Calculated properties

Calculations on KLiSe in P4/nmm (+1.6% uniaxial strain along [100]) with r2SCAN+D3(BJ) yield a volume per atom of 23.8 Å3/atom. In the lab, unstrained KLiSe (P4/nmm) shows a volume of 24.62 Å³/atom (diffraction). With PET-OMAD-S (machine-learned potential), we obtain for stannite Cu2CdGeSe4 in I-42m (-1.5% biaxial strain in the (110) plane) a volume per atom of 22.2 Å3/atom. Calculations on GeBiSbS4 in I-4m2 with DFT (LDA) yield a volume per atom of 22.7 Å3/atom. With PET-OMat-S+D3(BJ) (machine-learned potential), we obtain for natroxalate (NaCO2) a volume per atom of 11.8 Å3/atom. Experimentally, it has a volume of 11.71 Å³/atom (140 K, diffraction). With DFT-PBEsol, we obtain for HfTi4N5 in C2/m a volume per atom of 9.8 Å3/atom. Calculations on barium hydride (BaH2) in Pnma with DFT-PBEsol yield a volume per atom of 17.5 Å3/atom. When it is measured, the volume is 18.54 Å³/atom (diffraction). Calculations on MgZn4O5 in P63mc with rigid-ion Morse (force field) yield a volume per atom of 11.7 Å3/atom. With DFT-PBE, we obtain for wurtzite zinc oxide in P63mc a volume per atom of 12.3 Å3/atom. Experiment gives it a volume of 11.90 Å³/atom (293 K, diffraction). With PET-OMat-S (machine-learned potential), we obtain for tantalum niobium vanadium oxide (Ta2NbVO10) in Pm ((001)-plane biaxial strain: -1.6%) a volume per atom of 13.7 Å3/atom. With DFT-PBE, we obtain for intermetallic PdFe in R-3m a volume per atom of 13.9 Å3/atom. Calculations on antiperovskite La3AlC with DFT-PBE yield a volume per atom of 28.2 Å3/atom. Calculations on sodium lithium selenide (Na5LiSe6) in P-62m (at 3 gigapascals) with PET-MAD-S 1.6 (machine-learned potential) yield a volume per atom of 22.7 Å3/atom. With MACE-MPA-0 (machine-learned potential), we obtain for intermetallic CoTiAl in I4mm a volume per atom of 13.9 Å3/atom. With SevenNet-0 (machine-learned potential), we obtain for hafnium zirconium oxide (Hf2Zr3O10) in C2/m a volume per atom of 11.2 Å3/atom. With DFT-PBE, we obtain for hafnium niobium nitride (Hf4NbN5) in I4/mmm ((100)-plane biaxial strain: -2.4%) a volume per atom of 11.2 Å3/atom. With DFT-PBE, we obtain for B1 calcium sulfide a volume per atom of 23.4 Å3/atom. As measured, it has a volume of 23.03 Å³/atom (diffraction). Calculations on intermetallic Mo2Co2Ni in I4/mmm with DFT-PBEsol yield a volume per atom of 12.3 Å3/atom. With DFT-PBE, we obtain for barium strontium fluoride (BaSrF4) in Pmn21 a volume per atom of 17.1 Å3/atom. With rigid-ion Morse (force field), we obtain for MgZn3O4 in I-42m (+1.2% biaxial strain in the (001) plane) a volume per atom of 11.8 Å3/atom. Calculations on indium gallium aluminum nitride (InGa2Al2N5) in R3m (-1.5% [1-100] uniaxial strain) with MACE-MPA-0+D3(BJ) (machine-learned potential) yield a volume per atom of 11.7 Å3/atom. With DFT-PBEsol, we obtain for indium (In) in C2/m a volume per atom of 25.8 Å3/atom. In experiments on In (I4/mmm), the volume is 25.49 Å³/atom (diffraction). Calculations on CdMnSeTe in R3m (ferromagnetic configuration) with DFT-PBE yield a volume per atom of 30.4 Å3/atom. Calculations on strontium niobium titanium oxide (Sr2NbTiO6) in P4/mmm (at 8 gigapascals) with DFT-PBEsol yield a volume per atom of 11.9 Å3/atom. With DFT-PBEsol, we obtain for silver thiophosphate (Ag3PS4) in Pmn21 ((001)-plane biaxial strain: +2.4%) a volume per atom of 20.8 Å3/atom. Measurements on unstrained Ag3PS4 (Pmn21) find a volume of 21.32 Å³/atom (diffraction).